Computed values

crystal  space group  case  functional  remark  result  measured
HgGeTe2  -  two-dimensional crystal, ε_biax = +2.4% in plane  CHGNet 0.3.0 (machine-learned potential)  -  E_strain 1.621 meV atom⁻¹; mean normal membrane stress (tension positive) 0.249 N/m  -
ordered Ga0.5Al0.5P0.5As0.5  P3m1  biaxially strained by +0.5% in the (0001) plane  PET-OMat-S (machine-learned potential)  -  volume per atom 22.4 Å³/atom  -
MgO (magnesium oxide)  Fm-3m  -  r2SCAN+D3(BJ)-ATM  -  computed energy gap 5.79 eV  band gap 7.83 eV
ordered Mn3Si0.5Sn0.5C  P4/mmm  -  rSCAN  doubtful: it includes the strain energy of another functional's geometry  heat of formation 0.07 eV/atom  -
ordered Sn0.5Si0.5Se2  P2  -  DFT-PBE  -  volume per atom 30.1 Å³/atom  -
cubic diamond (carbon)  -  -  DFT (LDA)  -  Hill-averaged Poisson ratio 0.082; empirically estimated Vickers hardness 81.45 GPa; polycrystalline longitudinal sound velocity 18.14 km/s; aggregate shear-wave velocity VS 12.24 km/s; Debye temperature derived from elastic moduli 2248 K  Poisson's ratio 0.07 (diamond, indenter), Vickers hardness 10000 kgf/mm² (diamond, CVD diamond), longitudinal speed of sound 18.2 km/s (cubic), transverse speed of sound 12.3 km/s (diamond, derived from measured elastic constants), Debye temperature 2230 K (diamond)
ZrGeO4  R-3m  +3.6% shear strain between [1-100] and [0001]  DFT (LDA)  -  E_strain 1.466 meV atom⁻¹; stress in shear 0.512 GPa  -
Ni4PdIrFe2  Pmmm  -  PET-OMat-S (machine-learned potential)  without LO-TO splitting  top zone-centre optical mode 254 cm^-1  -
ordered Sn0.5Ge0.5O  Cmc21  -  DFT (LDA)  -  CBM effective mass 0.35 m_0  -
Ga5In5NiLa2  I-4m2  -  WC  -  computed energy gap 0.00 eV  -
Ga3Te4  Fd-3m  -  PET-MAD-S 1.6 (machine-learned potential)  -  bulk modulus 46 GPa  -
VScCl8  P2  -  SevenNet-l3i5+D3(BJ) (machine-learned potential)  -  volume per atom 24.4 Å³/atom  -
ordered Mg0.25Zn0.75O  R3m  -  r2SCAN0  -  computed Eg (direct) 3.844 eV  Mg0.25Zn0.75O (alloy, wurtzite, P63mc): band gap 3.8 eV (film, 300 K, optical absorption)
tetragonal SRO  I4/mcm  -  vdW-DF-cx  -  net magnetization 0.32 μ_B/atom  SrRuO3 (GdFeO3-type orthorhombic perovskite, Pnma): saturation moment per atom 0.32 μB (approximate)
MgSiN2 (magnesium silicon nitride)  P-6m2  same cell size and shape as MgGeN2  DFT-PBE  doubtful  DOS near EF (about ±0.2 eV) 0.049 states/eV per atom  -
ordered W0.5Mo0.5S2  -  two-dimensional crystal  DFT-PBE  -  conduction band minimum below the vacuum level 4.10 eV  -
ordered Cd0.5Hg0.5S0.5Te0.5  P3m1  +0.5% axial strain in the [0001] direction  DFT-PBE  -  lattice parameter along the a axis 4.451 Å; cell parameter along the c axis 7.322 Å; density ρ 6.248 g/cm³; average nearest-neighbour interatomic distance 2.650 Å; minimum distance from Cd to its nearest neighbors 2.553 Å; maximum distance from Cd to its first-shell neighbors 2.806 Å  -
ordered AlSb0.25As0.75  P-43m  biaxially strained by +1.5% in the (001) plane  DFT-PBEsol  -  min. optical phonon freq. at Γ (imag. as negative) 79.32 cm^-1  -
rock-salt CsF  Fm-3m  at 1 GPa  DFT-r2SCAN  -  volume per atom 26.3 Å³/atom  CsF (Fm-3m) at ambient pressure: volume 27.11 Å³/atom (diffraction)
MnS (manganese sulfide)  Cmc21  [100]–[010] shear strain: +3%  DFT-PBEsol  -  net magnetization 0.00 μ_B/atom  -
Na2O (sodium oxide)  P63/mmc  under 0.5 GPa  MACE-MPA-0+D3(BJ) (machine-learned potential)  -  volume per atom 12.5 Å³/atom  Na2O (Fm-3m) at ambient pressure: volume 14.25 Å³/atom (diffraction)
AuMnP  P-62m  -  MACE-MPA-0 (machine-learned potential)  -  volume per atom 16.3 Å³/atom  -
CrB-type YGe  Cmcm  -  DFT (LDA)  -  volume per atom 21.4 Å³/atom  -
AgCNS  P63mc  -  DFT-PBEsol  -  volume per atom 21.6 Å³/atom  AgCNS (C2/c): volume 17.71 Å³/atom (diffraction)
ScGaN2  R-3m  -  DFT-PBE  -  computed energy gap 1.45 eV  -
LiSbO2  C2/c  -  SevenNet-l3i5 (machine-learned potential)  -  volume per atom 12.7 Å³/atom  -
Cu2CdGeTe4  I-4  -  PET-OMAD-S (machine-learned potential)  -  volume per atom 28.2 Å³/atom  -
alpha-tin monoxide  P4/nmm  ε_biax = +2.4% in the (001) plane, all other strains zero  rev-vdW-DF2  -  min. optical phonon freq. at Γ (imag. as negative) 104.5 cm^-1  -
GaCo2Mn  Fm-3m  same cell size and shape as MnCo2Sb  DFT-PBEsol  -  DOS near EF (about ±0.2 eV) 0.811 states/eV per atom; average Fermi velocity 1.861 10⁵ m/s; spin polarization near EF 36.82 %; shear modulus (VRH average) 56.83 GPa; E_VRH 140.5 GPa; c11 125.3 GPa  -
ordered Co2Ge0.5Si0.5  R-3m  -  DFT-PBEsol  -  net magnetization 0.21 μ_B/atom  -
alpha-gallium  -  biaxially strained by -4.5% in the (001) plane  DFT-PBEsol  doubtful  volume per atom 18.5 Å³/atom  unstrained Ga (Cmce): volume 19.47 Å³/atom (diffraction)
CrHf3C2N2  P4mm  biaxially strained by +1% in the (001) plane  DFT-PBE  doubtful  E_strain 3.795 meV atom⁻¹  -